Simulation summary

1. orthorhombic IrNiGe2 (Pmn21, #31), ε_biax = +2% in the (001) plane: PBE density of electronic states g(E) within roughly 0.2 eV on either side of the Fermi level 0.237 states/eV per atom, E(ε) − E(0) 8.628 meV per atom, avg. in-plane stress (+ = tension) 4.531 GPa
2. In3Cu5O4 (Cm), at 3 GPa: r2SCAN unit-cell edge length a 5.849 angstrom, b 6.101 angstrom, unit-cell parameter c 10.25 angstrom, ρ 6.592 g cm⁻³, average nearest-neighbor distance ⟨d_NN⟩ 1.911 angstrom, minimum first-shell distance around Cu 1.783 angstrom
3. rock salt sodium bromide: PET-MAD-S 1.6 (machine-learned potential) Hill shear modulus 13.64 GPa, Young's modulus (Voigt–Reuss–Hill average) 34.02 GPa, ΔE relative to the CsCl-type structure -154.0 meV per atom, isotropic Poisson ratio (VRH) 0.247, polycrystalline longitudinal elastic wave velocity v_l 3.538 km/s, polycrystalline shear wave velocity 2.051 km/s; vs observed: shear modulus 11 GPa (cubic, 293 K, polycrystalline average calculated from single-crystal elastic data), Young's modulus 28 GPa (cubic, 293 K, polycrystal average from single-crystal data), Poisson's ratio 0.264 (NaCl structure, polycrystal, 298 K, Voigt-Reuss-Hill average of single-crystal constants, from single-crystal elastic constants), longitudinal speed of sound 3.33 km/s (NaCl structure, polycrystal, derived from elastic constants and density, VRH average), transverse speed of sound 1.89 km/s (at 298 K)
4. CsRbSr2Cl6 (Amm2), -0.5% biaxial strain in the (001) plane: HSE06@PBE calculated VBM–CBM gap 6.63 eV
5. Si3C5, two-dimensional crystal: rSCAN calculated direct gap E_g,dir 1.367 eV
6. Li5PS4Cl2 (Amm2), -1% biaxial strain in the (001) plane: HSE06@PBE calculated direct gap E_g,dir 3.987 eV
7. KCrAs2S7 (C2): PBEsol volume 24.7 Å³/atom
8. cubic NaLaHfTiO6 (F-43m, #216): PBE0 calculated VBM–CBM gap 4.69 eV
9. trigonal In4Te2SeS (P3m1, #156), +1.5% equibiaxial strain in (0001), other strain components zero: LDA (remark: doubtful: the gap is so narrow that the bands may be crossed or inverted) calculated direct gap E_g,dir 0.146 eV
10. cattierite (cobalt disulfide), at 3 GPa: PBEsol density of electronic states g(E) within roughly 0.4 eV on either side of the Fermi level 0.693 states/eV per atom, degree of spin polarisation around E_F 6.14 %, largest atomic spin magnetic moment 0.358 μB; vs observed: CoS2 (pyrite, Pa-3) at ambient pressure: ordered moment 0.9 μB (for Co, 2 K)
11. tetragonal Ba2CoS2Br2 (I4/mmm, #139), non-spin-polarized: revPBE energy relative to the ferromagnetically initialized state 395.6 meV per Co atom
12. rock salt lead selenide (Fm-3m, #225): PBEsol ρ 8.398 g cm⁻³, average nearest-neighbor distance ⟨d_NN⟩ 3.047 angstrom, unit-cell edge length a 6.094 angstrom, average distance from the Se site to its 6 nearest neighbors 3.047 angstrom; vs observed: density 8.274 g/cm³ (NaCl type, 300 K), a = 6.127 Å (NaCl type, 300 K)